DFT results

According to r2SCAN meta-GGA, Pd3Sc2Y (P4/mmm, #123) ((001) plane strained biaxially by -0.8%) has a theoretical E_gap of 0.00 eV.
At the HSE06+D3 level, ScHI2 (R3m, #160) (shear strain of +1.5% between the [1-100] and [0001] directions) shows a theoretical E_gap of 2.92 eV.
According to r2SCAN meta-GGA, SrCaMg2Ag4 (Pmm2) has a theoretical E_gap of 0.00 eV.
At the HSE06 hybrid DFT level, Pd2Ge (P4/nmm, #129) shows a theoretical E_gap of 0.00 eV.
At the HSE03 level, Al5CuNi2 (Imm2, #44) shows a theoretical E_gap of 0.00 eV.
At the HSE06+D3(BJ) level, Sn2HfTe6 (C2/m, #12) (ε_[001] = -1%, uniaxial) shows a theoretical E_gap of 0.00 eV.
At the vdW-DF-cx level, CrPtAl (P63/mmc) (remark: not the ground state) shows a theoretical E_gap of 0.00 eV.
According to HSE06+D3, GaIn2Se2S (P3m1, #156) (at p = 0.5 GPa) has a theoretical E_gap of 1.42 eV.
At the HSE06 hybrid DFT level, CsNa2TaSe3O (Cm) (at 2 GPa) shows a theoretical E_gap of 3.56 eV.
According to GW (G0W0 from r2SCAN), Zn3Cd2Mg2S7 (Cm, #8) has a theoretical E_gap of 3.43 eV.
According to HSE06 hybrid DFT, LuCoGa5 (P4/mmm) has a theoretical E_gap of 0.00 eV. In the lab, it shows a band gap of 0 eV (a metal, no gap).
According to TASK, Hg2PdK2Cl8 (C2/m, #12) (+3% biaxial strain parallel to (100), zero out-of-plane strain) has a theoretical E_gap of 2.32 eV.
At the TASK level, La2AgO3H (Immm, #71) shows a theoretical E_gap of 0.00 eV.
According to HLE16, MgPbSSe (R3m, #160) (R3m-ordered, unlike-pair fraction 25%) has a theoretical E_gap of 1.26 eV.
According to HSE06 hybrid DFT, In2Ga2P3As (Cmm2, #35) (P1-ordered) has a theoretical E_gap of 1.48 eV.
At the HSE06 hybrid DFT level, InKAs (C2/m, #12) (lattice fixed to that of RbInAs) shows a theoretical E_gap of 0.75 eV.
According to GAM, Co7Fe (Pmmm, #47) has a theoretical E_gap of 0.00 eV.
At the HSE06 hybrid DFT level, Sn3TiS4Te4 (C2, #5) shows a theoretical E_gap of 0.00 eV.
According to HSE06 hybrid DFT, YScSe3 (P21/m, #11) (lattice fixed to that of ScBiSe3) has a theoretical E_gap of 2.04 eV.
According to HSEsol, Sc2OS2 (P4/nmm, #129) ((001) plane strained biaxially by +3.6%) has a theoretical E_gap of 0.83 eV.
According to MN15-L, In3GaAs4 (I4/mmm) (at 0.5 GPa) has a theoretical E_gap of 0.00 eV. Experiment gives In3GaAs4 (alloy, F-43m) at ambient pressure a band gap of 0.57 eV (13 K, photoluminescence).
At the HISS level, YSi3 (I4/mmm, #139) shows a theoretical E_gap of 0.00 eV.
According to DFT (PBEsol), TiSSe (I212121) has a theoretical E_gap of 0.97 eV.
According to DFT (PBEsol), Al3Cu2Lu (P6/mmm, #191) has a theoretical E_gap of 0.00 eV.
At the DFT-LDA level, Ga5Mn2 (P4/mbm, #127) (at p = 6 GPa) shows a theoretical E_gap of 0.00 eV.
At the HSE12 level, Mo2Zr3HfSi4 (Amm2, #38) ((001) plane strained biaxially by -1%) shows a theoretical E_gap of 0.00 eV.
According to BEEF-vdW, MoMg2O4 (C2/c, #15) has a theoretical E_gap of 0.58 eV.
According to DD-RSH-CAM, C9H6CrO3 (P21/m) (at 2 GPa) has a theoretical E_gap of 5.84 eV.
At the HSE06 hybrid DFT level, VMg2Sb3 (Cmc21, #36) (lattice fixed to that of Mg2PSb3) shows a theoretical E_gap of 0.00 eV.
At the GAM level, ZnAgKO2 (C2/m, #12) shows a theoretical E_gap of 0.16 eV.
At the r2SCAN+D3(BJ) level, Mg5PbSe4Te2 (P3m1, #156) shows a theoretical E_gap of 1.60 eV.
According to r2SCAN meta-GGA, WNi7 (P-6m2) (+1.5% uniaxial strain along [1-100]) has a theoretical E_gap of 0.00 eV.